Calculated properties

Task: estimate the GGA-PBEsol result for wurtzite ZnS (P63mc) (started as wurtzite) (remark: without LO-TO splitting).
Answer: top zone-centre optical mode 337 cm^-1
Experiment gives ZnS (F-43m) a highest zone-centre phonon of 276.9 cm⁻¹ (inelastic neutron scattering at room temperature).

Q: What does Stillinger-Weber (force field) give for zinc telluride (ZnTe) (F-43m) (remark: without LO-TO splitting)?
A: The top zone-centre optical mode is 280 cm^-1.
When it is measured, the highest zone-centre phonon is 177 cm⁻¹ (zinc blende, single crystal, 300 K, off-resonance Raman).

Task: estimate the PET-OMat-S (machine-learned potential) result for VTiC2 (P4/mmm) (remark: without LO-TO splitting).
Answer: top zone-centre optical mode 672 cm^-1

Q: What does SevenNet-0 (machine-learned potential) give for Ni3Mg2B (R-3m) (remark: without LO-TO splitting)?
A: The top zone-centre optical mode is 356 cm^-1.

Task: estimate the PET-OMAD-S (machine-learned potential) result for ordered Ga0.75Al0.25Sb (R3m) (remark: without LO-TO splitting).
Answer: top zone-centre optical mode 317 cm^-1

Q: What does PET-OMAD-S (machine-learned potential) give for Hg2La (P6/mmm) (remark: without LO-TO splitting)?
A: The top zone-centre optical mode is 108 cm^-1.

Q: What does GGA-PBEsol give for Hf2TiC3 (P-3m1) (remark: without LO-TO splitting)?
A: The top zone-centre optical mode is 686 cm^-1.

Q: What does GGA-PBEsol give for GaAl2As3 (P3m1) (remark: without LO-TO splitting)?
A: The top zone-centre optical mode is 369 cm^-1.

Task: estimate the MEAM (force field) result for PtCu3 (Pm-3m) (+0.75% biaxial strain in the (111) plane) (remark: without LO-TO splitting).
Answer: top zone-centre optical mode 198 cm^-1

Q: What does WC give for B3 aluminum phosphide ((110) plane strained biaxially by +1.6%) (remark: without LO-TO splitting)?
A: The top zone-centre optical mode is 426 cm^-1.
Measurements on unstrained AlP (zincblende, F-43m) find a zone-centre TO phonon of 439.4 cm⁻¹ (single crystal).

Task: estimate the DFT-LDA result for Heusler AlPd2Hf (pressure: 8 GPa) (remark: without LO-TO splitting).
Answer: top zone-centre optical mode 265 cm^-1

Task: estimate the GGA-PBEsol result for NbTiC2 (I4_1/amd) (remark: without LO-TO splitting).
Answer: top zone-centre optical mode 634 cm^-1

Q: What does PET-OMAD-S (machine-learned potential) give for VGeSi (I4mm) (remark: without LO-TO splitting)?
A: The top zone-centre optical mode is 339 cm^-1.

Q: What does GGA-PBEsol give for Al3S2 (R32) (remark: without LO-TO splitting)?
A: The top zone-centre optical mode is 341 cm^-1.

Task: estimate the SevenNet-l3i5 (machine-learned potential) result for MgScGe (P6_3/mmc) (remark: without LO-TO splitting).
Answer: top zone-centre optical mode 274 cm^-1

Task: estimate the GGA-PBEsol result for lithium zinc thiophosphate (LiZnPS4) (I-4) (pressure: 4.5 GPa) (remark: without LO-TO splitting).
Answer: top zone-centre optical mode 567 cm^-1

Task: estimate the GGA-PBEsol result for In2AlPAs2 (I-4m2) (remark: without LO-TO splitting).
Answer: top zone-centre optical mode 354 cm^-1

Q: What does PET-OMAD-S (machine-learned potential) give for AlInAsSb (P3m1) (remark: without LO-TO splitting)?
A: The top zone-centre optical mode is 332 cm^-1.

Task: estimate the PET-OMAD-S (machine-learned potential) result for rhombohedral aluminum carbide (pressure: 10 GPa) (remark: without LO-TO splitting).
Answer: top zone-centre optical mode 901 cm^-1
In the lab, Al4C3 (R-3m) shows a highest zone-centre phonon of 864 cm⁻¹ (the highest of six Raman-active modes, at room temperature, by Raman spectroscopy, on a powder).

Q: What does GGA-PBEsol give for iron diarsenide (FeAs2) (Pnnm) (-1.5% [100] uniaxial strain) (remark: without LO-TO splitting)?
A: The top zone-centre optical mode is 350 cm^-1.

Q: What does EAM (force field) give for gamma-titanium aluminide (pressure: 4 GPa) (remark: without LO-TO splitting)?
A: The top zone-centre optical mode is 439 cm^-1.

Q: What does PET-OMat-S (machine-learned potential) give for MoTiSi (P3m1) (remark: without LO-TO splitting)?
A: The top zone-centre optical mode is 401 cm^-1.

Q: What does GGA-PBE give for rock-salt lanthanum monotelluride (Fm-3m) ((111) plane strained biaxially by -1.5%) (remark: without LO-TO splitting)?
A: The top zone-centre optical mode is 147 cm^-1.

Task: estimate the GFN1-xTB (tight binding) result for zinc-blende boron arsenide (+1.2% [111] uniaxial strain) (remark: without LO-TO splitting).
Answer: top zone-centre optical mode 699 cm^-1
Experimentally, unstrained BAs (zinc blende, F-43m) has a highest zone-centre phonon of 697.7 cm⁻¹ (single crystal, Raman spectroscopy).